Calculated properties

We ran r²SCAN on CoAgLiF<sub>4</sub> (space group P2, No. 3) and found that its largest single-site spin moment (m<sub>max</sub>) is 2.760 μB.

When GaVS2Se2 (space group Pm) (+1.2% shear strain between [001] and [010]) is calculated with LDA (remark: doubtful), the largest single-site spin moment (m<sub>max</sub>) is 0.000 μB.

When CoCs<sub>4</sub>Ge<sub>2</sub>O<sub>7</sub> (space group P-1, No. 2) is calculated with r²SCAN, the largest single-site spin moment (m<sub>max</sub>) is 2.630 μB.

When MnCs<sub>4</sub>As<sub>2</sub>Cl<sub>12</sub> (space group R-3m, No. 166) ([1-100] axis strained uniaxially by -0.75%) is calculated with PBEsol, the largest single-site spin moment (m<sub>max</sub>) is 4.195 μB, the strain energy is 0.130 meV atom⁻¹ and the uniaxial stress (+ tensile, − compressive) is -0.207 GPa.

We ran HSE06 on AlFeBi₂O₆ (space group R3) (uniaxial strain ε = +1.2% along [11̄00]) (remark: not the ground state) and found that its largest single-site spin moment (m<sub>max</sub>) is 4.195 μB.

When Ni<sub>3</sub>MnF<sub>8</sub> (space group P2/m, No. 10) (under biaxial strain of -2.4% in the (001) plane, other dimensions fixed) is calculated with PBEsol, the largest single-site spin moment (m<sub>max</sub>) is 4.373 μB, the strain energy is 12.18 meV atom⁻¹ and the mean in-plane stress (negative in compression) is -5.969 GPa.

When SbVP<sub>2</sub>Cl<sub>2</sub> (space group P-6m2, No. 187) is calculated with LDA (remark: doubtful), the largest single-site spin moment (m<sub>max</sub>) is 0.000 μB.

We ran r²SCAN on Y2NiMnO6 (space group P-6m2) and found that its largest single-site spin moment (m<sub>max</sub>) is 3.641 μB. In experiments on Y2NiMnO6 (P21/c), the ordered moment is 3.12 μB (for Mn, 10 K, neutron powder diffraction).

When Ni<sub>2</sub>MnGe (space group Fm-3m, No. 225) (fixed MnNi<sub>2</sub>Sb cell) is calculated with r²SCAN, the largest single-site spin moment (m<sub>max</sub>) is 3.933 μB.

We ran r²SCAN on BiV<sub>3</sub>O<sub>4</sub>F<sub>6</sub> (space group I4/mmm, No. 139) and found that its largest single-site spin moment (m<sub>max</sub>) is 1.770 μB.

When MnKF<sub>3</sub> (space group Pm-3m, No. 221) (fixed KCuF<sub>3</sub> cell) is calculated with PBEsol, the largest single-site spin moment (m<sub>max</sub>) is 4.435 μB. In experiments on unstrained MnKF3 (perovskite, Pm-3m), the ordered moment is 5 μB (for Mn).

When VNa<sub>8</sub>O<sub>6</sub> (space group P1, No. 1) is calculated with r²SCAN, the largest single-site spin moment (m<sub>max</sub>) is 0.940 μB.

When Hf2ZrVO8 (space group Cmmm) (-1.2% biaxial strain in the (001) plane) is calculated with SCAN, the largest single-site spin moment (m<sub>max</sub>) is 0.983 μB.

We ran PBE+U on Gd<sub>2</sub>BeGe<sub>3</sub> (space group Fmmm, No. 69) and found that its largest single-site spin moment (m<sub>max</sub>) is 6.920 μB.

When CrLiRb<sub>2</sub>F<sub>6</sub> (space group Fm-3m, No. 225) is calculated with PBE+U, the largest single-site spin moment (m<sub>max</sub>) is 2.910 μB.

When Al<sub>2</sub>TiLaO<sub>6</sub> (space group R32, No. 155) (fixed LaYAl<sub>2</sub>O<sub>6</sub> cell) is calculated with HSE06, the largest single-site spin moment (m<sub>max</sub>) is 0.784 μB.